Calculated properties

CsAsCl$_{6}$ (P1, #1) by r2SCAN+rVV10 -> calculated E$_{gap}$ 2.86 eV
RhLaGe$_{3}$ (I4mm, #107) by r²SCAN -> calculated E$_{gap}$ 0.00 eV; vs measured: band gap = 0 eV (a metal, no gap)
Pd$_{2}$GeTe$_{6}$ (P-3m1, #164) by r²SCAN -> calculated E$_{gap}$ 0.00 eV
Ga$_{3}$InSeS$_{3}$ (R3m, #160) by r2SCAN+rVV10 -> calculated E$_{gap}$ 1.48 eV
NbCuCl$_{6}$ (R-3, #148) by r²SCAN -> calculated E$_{gap}$ 0.83 eV
MgSb$_{2}$O$_{6}$ (P312, #149) by HSE06 -> calculated E$_{gap}$ 2.77 eV; vs measured: MgSb2O6 (P42/mnm): optical gap = 4.3 eV (powder, optical)
LaBaTlF$_{6}$ (P-6, #174) by HSE06 -> calculated E$_{gap}$ 5.11 eV
CuAgBa$_{3}$O$_{5}$ (C2/c, #15) by HSE06 -> calculated E$_{gap}$ 1.48 eV